{"formula": "TaNb3S8", "sg": "Imm2", "case": "at 3 GPa", "xc": "optB88-vdW", "calculated energy gap [eV]": 0.00}
{"formula": "BAl3AsSb3", "sg": "P3m1", "xc": "DFT (PBEsol)", "calculated energy gap [eV]": 0.00}
{"formula": "xenon (Xe)", "sg": "P6₃/mmc, no. 194", "case": "(0001)-plane biaxial strain: -2.4%", "xc": "HISS", "calculated energy gap [eV]": 7.84, "experiment": "unstrained Xe (Fm-3m): band gap = 9.3 eV (exciton series limit in absorption and reflection)"}
{"formula": "MgZnIn₄Se₈", "sg": "R3m, no. 160", "xc": "HSE06 hybrid DFT", "calculated energy gap [eV]": 0.73}
{"formula": "lead(II) titanate (PbTiO₃)", "sg": "P2₁/m, no. 11", "xc": "HSE06 hybrid DFT", "calculated energy gap [eV]": 4.08}
{"formula": "Ti₃Bi₂Sb", "sg": "Cmcm, no. 63", "xc": "HSE06 hybrid DFT", "calculated energy gap [eV]": 0.00}
{"formula": "CaGd2Zn6", "sg": "P6/mmm", "xc": "LDA+U+SOC", "calculated energy gap [eV]": 0.00}
{"formula": "Nb₂Pt₃S₄Se₆", "sg": "P3m1, no. 156", "case": "constrained to the V₂Pt₃S₄Se₆ lattice", "xc": "HSE06+D3(BJ)", "calculated energy gap [eV]": 0.00}
{"formula": "Cs₃RbK₂Bi₂", "sg": "P3m1, no. 156", "xc": "HSE06 hybrid DFT", "calculated energy gap [eV]": 0.40}
{"formula": "BeMnO₂", "sg": "I4̄2d, no. 122", "case": "constrained to the BeMgO₂ lattice", "xc": "HSE06 hybrid DFT", "calculated energy gap [eV]": 2.96}
{"formula": "Hf₂TiO", "sg": "Cc, no. 9", "xc": "HSE06 hybrid DFT", "calculated energy gap [eV]": 0.00}
{"formula": "HfSn₃S₆Se₂", "sg": "C2, no. 5", "xc": "HSE06 hybrid DFT", "calculated energy gap [eV]": 1.02}